Simulation summary

Within r²SCAN, I substituting for Te in Hg4TeS3 [P-43m] (1 in 4) is found to have a calculated energy gap between occupied and unoccupied states of 0.000 eV.
A Ga atom occupying a Ge lattice site in Ge$_2$Pt [Pnnm, orthorhombic] (+1% equibiaxial strain parallel to (100), Ga doping level 12.5%) was studied in GGA-PBE, where its a-axis lattice constant equals 5.795 Å, its lattice parameter b equals 6.344 Å, its unit-cell edge length c equals 3.009 Å, its avg. dopant–NN distance (4 neighbors) equals 2.585 Å and its volumetric strain based on volume per atom equals 0.469 %.
Within HSE06@PBE, InSSbTe$_2$ [R3m, rhombohedral] is found to have a calculated VBM–CBM gap of 0.46 eV.
An Ir atom occupying a Ru lattice site in Co$_3$Ru [P6$_3$/mmc, hexagonal] (1 in every 6 substituted) was studied in GGA-PBEsol, where its mean density of states in a window of roughly ±0.4 eV centred on E$_F$ equals 1.421 states/eV per atom, its spin polarisation near the Fermi level equals 14.94 %, its net magnetic moment of the simulation cell (spin only) equals 19.23 μB and its largest on-site spin moment equals 1.024 μB.
The (11$\bar{2}$0) surface plane of CGeSi$_2$ [P3m1, trigonal] (t$_{film}$ = 3.4 Å) was studied in GGA-PBE (remark: doubtful: it includes the strain energy of another functional's geometry), where its surface energy σ equals 0.41 J/m^2.
Within GGA-PBE, As$_4$BaPd$_4$Sr [C2/m, monoclinic] is found to have a mean density of states in a window of roughly ±0.4 eV centred on E$_F$ of 0.461 states/eV per atom.
Mo$_3$S$_{16}$SnW$_4$ [P$\bar{6}$m2, hexagonal] was studied in GGA-PBE (remark: doubtful: it includes the strain energy of another functional's geometry), where its ΔH$_{mix}$ relative to WMoS$_4$ (P$\bar{6}$m2) and WSnS$_4$ (P$\bar{6}$m2) equals 92.83 meV atom⁻¹.
The (010) surface plane of Ge$_2$SbScTe$_5$ [Cm, monoclinic] (t$_{film}$ = 5.9 Å) was studied in GGA-PBEsol, where its mean nearest-neighbor separation equals 2.748 Å, its film thickness t from the outermost nuclear positions equals 3.561 Å and its smallest interatomic separation equals 2.711 Å.
A Hf atom occupying a Ti lattice site (site 2 of 2) in Si$_8$Ti$_3$V [C222, orthorhombic] (1 in every 6 substituted) was studied in GGA-PBEsol, where its mean density of states in a window of roughly ±0.4 eV centred on E$_F$ equals 0.306 states/eV per atom.
Within GGA-PBE, the (110) surface of rock-salt PbTe [Fm-3m] (11.5 Å film) (remark: doubtful: it includes the strain energy of another functional's geometry) is found to have a surface energy σ of 0.33 J/m^2.
An ultrathin sheet of GaInSe$_2$ [Cm, monoclinic] (1 ML) was studied in r²SCAN (remark: doubtful), where its conduction band minimum below the vacuum level equals 4.09 eV.
Within GGA-PBEsol, P$_4$Ta [P4/mmm, tetragonal] is found to have a mean density of states in a window of roughly ±0.2 eV centred on E$_F$ of 0.397 states/eV per atom.
Within PBE0@PBE, a neutral Te vacancy (site 6 of 6) in Cd$_3$MgTe$_6$Zn$_2$ [P3m1, trigonal] (36 atoms/cell) is found to have a calculated maximum gap around the Fermi energy of 2.174 eV and a calculated energy gap between occupied and unoccupied states of 2.174 eV.
Within HSE06@PBE, the (11$\bar{2}$0) surface plane of wurtzite TeZn [P6$_3$mc, hexagonal] (t$_{film}$ = 6.5 Å) is found to have a conduction band minimum below the vacuum level of 3.22 eV. In experiments on TeZn (cubic, F-43m), the electron affinity is 3.5 eV.
Within r²SCAN, the (010) surface plane of AlN$_2$Sc [Pna2$_1$, orthorhombic] (t$_{film}$ = 10.3 Å) is found to have an ionisation energy of 4.75 eV.
Within r²SCAN, the (010) surface plane of AsB$_2$N [C2/m, monoclinic] (t$_{film}$ = 6.6 Å) is found to have a calculated minimum direct band gap of 0.323 eV.
Within AM05, Ba$_2$CoCuO$_6$ [P$\bar{3}$m1, trigonal] (remark: doubtful: it includes the strain energy of another functional's geometry) is found to have a ΔH$_{mix}$ relative to BaCoO$_3$ (P63/mmc) and BaCuO$_3$ (P63/mmc) of -2.039 meV atom⁻¹.
Within RPBE, cotunnite-type CaH$_2$ [Pnma, orthorhombic] is found to have a calculated minimum direct band gap of 3.856 eV.
Within PET-OMat-S (machine-learned potential), an As atom occupying a Si lattice site in GePt$_2$Si [P2$_1$/m, monoclinic] (1 in every 8 substituted) is found to have a substitutional energy of 0.94 eV.
Within GGA-PBEsol, a neutral In self-interstitial in AlGa$_6$InN$_8$ [Pm, monoclinic] (vs. pure elements, 32 atoms/cell) is found to have a ΔE$_f$ of 9.09 eV.
Within HSE06@PBE, the (11$\bar{2}$0) surface plane of wurtzite SZn [P6$_3$mc, hexagonal] (t$_{film}$ = 5.7 Å) is found to have a calculated VBM–CBM gap of 3.98 eV. In the lab, bulk SZn (2H, P63mc) shows a band gap of 3.91 eV (2 K, gap at Gamma).
The (111) surface of Mg3P2 [Pn-3m] (3.5 Å film) was studied in r²SCAN, where its ionisation energy equals 4.34 eV.
Within PBE+D3(BJ), an ultrathin sheet of MoS$_4$W [Cm, monoclinic] (layer count 2) (remark: doubtful) is found to have an ionisation energy of 5.37 eV.
Within PET-OMAD-S (machine-learned potential), Ge$_2$Pt$_3$ [Cmcm, orthorhombic] is found to have a formation energy per atom of -0.45 eV/atom.
Within DFT-LDA, Ag$_4$AsSbSr [R3m, rhombohedral] is found to have a mean density of states in a window of roughly ±0.4 eV centred on E$_F$ of 0.147 states/eV per atom.
Hg$_4$Se$_3$Te [P$\bar{4}$3m, cubic] was studied in DFT-LDA, where its ω$_{max}$(Γ) of the simulation cell equals 172.0 cm-1 and its ΔH$_{mix}$ relative to HgTe (F$\bar{4}$3m) and HgSe (F$\bar{4}$3m) equals 9.057 meV atom⁻¹.
O$_6$Si$_2$Sn [C2, monoclinic] was studied in PBE0@PBE, where its calculated VBM–CBM gap equals 6.05 eV.
The (11$\bar{2}$0) surface plane of Cd$_5$SeTe$_4$ [R3m, rhombohedral] (t$_{film}$ = 9.2 Å) was studied in bond-order (force field), where its surface energy σ equals 0.58 J/m^2.
Within MACE-MPA-0 (machine-learned potential), HgMg$_5$SSe$_3$Te$_2$ [Cm, monoclinic] is found to have a bulk modulus of 41 GPa.
Within GGA-PBEsol, chalcopyrite CuInTe$_2$ is found to have a volume per atom of 29.4 Å^3/atom. In the lab, it shows a volume of 29.33 Å³/atom (diffraction).
Pb substituting for Sc (site 1 of 2) in Sc2GaAlO6 [R3] (1 in 8) was studied in GGA-PBEsol, where its substitutional energy equals 7.73 eV.
Within r2SCAN+rVV10, TiWGe2Si2 [C2] is found to have a mean density of states in a window of roughly ±0.4 eV centred on E$_F$ of 0.327 states/eV per atom.